First-principles data

Calculations on Ti3SrBa2O9 in Pmm2 with SevenNet-0 (machine-learned potential) yield a cell volume per atom of 13.2 A^3/atom.

With DFT (r2SCAN), we obtain for D023 zirconium trialuminide (pressurized to 7.5 GPa) a calculated band gap of 0.00 eV. As measured, ZrAl3 (tetragonal, I4/mmm) at ambient pressure has a band gap of 0 eV (a metal, no gap).

With DFT (PBEsol), we obtain for Heusler InAu2Tm a near-Fermi-level density of states (DOS, window half-width ≈ 0.2 eV) of 2.536 states/eV per atom, an average Fermi velocity of 1.613 10⁵ m/s, a spin polarization around the Fermi energy of -82.37 % and a maximum local spin moment of 1.364 μB.

Calculations on Gd5Mg2As6 in Pbam with PBE+U yield a maximum local spin moment of 6.960 μB.

Calculations on Ga3PAs2 in P3m1 with PBE+D3(BJ) yield an elastic Debye temperature θD of 355.1 K.

Calculations on rock-salt zinc oxide with PET-MAD-S 1.6 (machine-learned potential) yield a cell volume per atom of 9.7 A^3/atom. As measured, ZnO (P63mc) has a volume of 11.80 Å³/atom (diffraction).

With DFT-LDA, we obtain for magnesium tin nitride in R3m a lowest zone-centre optic mode frequency (negative when imaginary) of 121.5 cm⁻¹.

With PBE+D3, we obtain for Sb3AsSe3 in R3m (-2.4% uniaxial strain along [1-100]) (remark: doubtful) an average electron effective mass of 1.23 m0.

Calculations on ordered Sn0.5Si0.5O2 in C2 with RPBE (remark: doubtful: it includes the strain energy of another functional's geometry) yield a ΔEf of -1.84 eV per atom.

With DFT (PBE), we obtain for CuCo2 in I4/mcm (pressurized to 6 GPa) a near-Fermi-level density of states (DOS, window half-width ≈ 0.2 eV) of 1.108 states/eV per atom, a spin polarization around the Fermi energy of -71.31 % and a maximum local spin moment of 1.678 μB.

With DFT (r2SCAN), we obtain for TiAl2SrO6 in P4/mmm a harmonic mean of the directional hole effective masses of 0.666 m0.

With MACE-MPA-0+D3(BJ) (machine-learned potential), we obtain for VBiSr2O6 in I4/m (remark: without LO-TO splitting) a highest-frequency Γ mode without LO–TO splitting of 691 cm⁻¹.

With DFT (PBE), we obtain for Ti3SiO8 in C2/m (-0.8% biaxial strain in the (001) plane) a cell volume per atom of 9.9 A^3/atom.

With DFT (PBE), we obtain for ordered Sc0.75In0.25N in P-43m (+0.5% equibiaxial strain in (111)) a cell volume per atom of 15.1 A^3/atom.

With PET-MAD-S 1.6 (machine-learned potential), we obtain for Al3N2As in P3m1 a cell volume per atom of 13.6 A^3/atom.

Calculations on SnHfSr2O6 in Fm-3m with DFT (PBE) yield a lattice constant a of 8.253 Å, a calculated density of 6.718 g/cm³, a nearest-neighbor distance averaged over all atoms of 2.232 Å, a smallest first-neighbour distance of tin of 2.059 Å and a maximum distance from Sn to its first-shell neighbors of 2.059 Å.

With DFT-LDA, we obtain for InGa3Se3S in P3m1 (+0.8% biaxial strain in the (0001) plane) an E_strain of 1.005 meV/atom and a mean in-plane stress σ∥ (positive = tensile) of 0.836 GPa.

With r2SCAN+D3(BJ), we obtain for 1T-HfTe2 in P-3m1 a single-crystal elastic constant C13 of 8.44 GPa, a single-crystal elastic constant C33 of 32.98 GPa, a single-crystal elastic constant C44 of 13.29 GPa and a Poisson's ratio from the Hill-averaged bulk and shear moduli of 0.190.

With vdW-DF-C09, we obtain for scandium tantalate in Pc (remark: doubtful) a harmonic mean of the directional hole effective masses of 4.308 m0.

Calculations on Mg3Ca3N4 in P2/m with PET-OMat-S (machine-learned potential) yield a polycrystalline shear modulus in the Voigt-Reuss-Hill approximation of 40.95 GPa, a Young's modulus (Voigt–Reuss–Hill average) of 103.7 GPa, a Poisson's ratio from the Hill-averaged bulk and shear moduli of 0.266, a longitudinal wave velocity of the polycrystalline aggregate of 7.086 km/s, a polycrystalline shear wave velocity of 4.002 km/s and an elastic Debye temperature θD of 524.0 K.

Calculations on an atomically thin sheet of PtSSe (-0.8% equibiaxial in-plane strain) with GFN1-xTB (tight binding) (remark: without LO-TO splitting) yield a highest-frequency Γ mode without LO–TO splitting of 301 cm⁻¹.

Calculations on ordered Ge0.875Si0.125 in P3m1 (+1% equibiaxial strain in (0001)) with MACE-MPA-0 (machine-learned potential) yield a cell volume per atom of 23.4 A^3/atom.

With PET-OMAD-S (machine-learned potential), we obtain for MoGeO4 in I-4m2 a bulk modulus K of 158 GPa.

Calculations on Ti3CN2 in C2/c with DFT-LDA yield a near-Fermi-level density of states (DOS, window half-width ≈ 0.4 eV) of 0.345 states/eV per atom.